Be3ZnO3Se (Pm, monoclinic), -1.5% [100] uniaxial strain by HSE06@PBE → computed E_g 1.40 eV
TiWCN (Pmm2, orthorhombic) by DFT-LDA → computed E_g 0.00 eV
La2TiFeO6 (P4/mmm, tetragonal) by revPBE → computed E_g 0.00 eV
GeSb2Te4 (GST-124), nanosheet by rev-vdW-DF2 → computed E_g 0.39 eV
PbO, sheet by WC → computed E_g 2.52 eV
ordered ScIn0.5Ga0.5O3 (R3, rhombohedral) by HSEsol → computed E_g 4.88 eV
β-indium(II) selenide (P6_3/mmc, hexagonal) by PBEsol+D3 → computed E_g 0.30 eV [experiment: band gap = 1.34 eV (as the energy of the lowest free exciton, at 17 K, by optical absorption, on a single crystal)]
SrSnO3 (R-3m), on the lattice of SrTiO3 by GW (G0W0 from LDA) → computed E_g 5.35 eV [experiment: unstrained SrSnO3 (perovskite, Pnma): optical gap = 4.06 eV]
Co2Ni2Al3 (R-3m), +1.2% biaxial strain in the (0001) plane by DFT (PBE) → computed E_g 0.00 eV
In3AsSb2 (Imm2, orthorhombic), +1.5% [100] uniaxial strain by hybrid DFT (HSE06) (remark: doubtful: the gap is so narrow that the bands may be crossed or inverted) → computed E_g 0.09 eV
PtSnSe (P2_13, cubic) by hybrid DFT (HSE06) → computed E_g 0.71 eV
Ga2S2Se (Imm2), +1.2% biaxial strain in the (100) plane by GW (G0W0 from PBE) → computed E_g 1.58 eV
ordered WSe1.5Te0.5 (P-3m1, trigonal), P-3m1-ordered, unlike-pair fraction 6% by HSE06@PBE → computed E_g 0.99 eV
ordered Cd0.75Hg0.25S0.25Te0.75 (Imm2, orthorhombic) by DFT-LDA (remark: doubtful: the gap is so narrow that the bands may be crossed or inverted) → computed E_g 0.11 eV
MgZn2O3 (P6_3mc, hexagonal), constrained to the CdZn2O3 lattice by DFT (PBEsol) → computed E_g 1.05 eV [experiment: MgZn2O3 (alloy, P63mc): band gap = 3.99 eV (film, optical transmission)]
CoCu (Pmmn) by DFT (PBE) → computed E_g 0.00 eV
ZrTi2TaVN5 (Imm2, orthorhombic) by LDA (VWN) → computed E_g 0.00 eV
LuYNi4Si4 (C2/m, monoclinic), ε_biax = -1.5% in the (001) plane by WC → computed E_g 0.00 eV
ordered NaBiS1.5Se0.5 (Imm2, orthorhombic), +1.6% [001] uniaxial strain by DFT (PBEsol) (remark: doubtful: the k-points may have missed a band edge, or a crossing of bands) → computed E_g 0.70 eV
Sr2HfSnO6 (Fm-3m, cubic) by HSE06+D3(BJ) → computed E_g 5.81 eV
Sc5InN6 (Cmmm, orthorhombic), ε_biax = -3% in the (001) plane by DFT (PBEsol) → computed E_g 0.15 eV
OsSe2 (osmium diselenide) (Pnnm, orthorhombic) by HSE03 → computed E_g 0.83 eV
B3 aluminium arsenide, ε_biax = -3% in the (001) plane, all other strains zero by DFT (PBE) → computed E_g 1.28 eV [experiment: unstrained AlAs (zincblende, F-43m): band gap = 2.15 eV (300 K, indirect, excitonic gap, photoluminescence)]
Hf2VN3 (I4/mmm, tetragonal) by TPSS → computed E_g 0.00 eV